CsCdZn3As3 in Pmm2
functional: OFR2
remark: doubtful: the gap is so narrow that the bands may be crossed or inverted
computed smallest direct gap: 0.045 eV

trigonal ordered Al0.5Ga0.5N in P3m1, -2.4% strain applied along the [11-20] axis
functional: SCAN0
computed smallest direct gap: 4.715 eV

hexagonal LaTlSeTe in P-6m2
functional: DFT-HSE06
computed smallest direct gap: 2.692 eV

orthorhombic In2SSe2 in Immm
functional: DFT-HSE06
computed smallest direct gap: 0.839 eV

tetradymite (Bi2Te2S) in R-3m
functional: HSE06+D3
computed smallest direct gap: 0.728 eV
lab value: band gap = 0.22 eV (polycrystal, from the Seebeck coefficient against temperature)

NbOI3 in C2
functional: HSE06+D3(BJ)
computed smallest direct gap: 1.604 eV

hexagonal Hf2N2Se in P6_3/mmc
functional: MS0
computed smallest direct gap: 2.155 eV

orthorhombic phosphoryl bromide in Pmn2_1, lattice fixed to that of POCl3
functional: HSE06+D3
computed smallest direct gap: 4.636 eV
hole mass (harmonic mean over directions): 1.433 m_e